How well do first-principles methods describe C6H8N4 (Pna21)?

### Volume
| source | value | notes |
|---|---|---|
| r2SCAN+rVV10 | 8.04 Å³/atom | calculated |
| r2SCAN meta-GGA | 8.58 Å³/atom | calculated |
| expt. | 8.45 Å³/atom | 100 K, diffraction |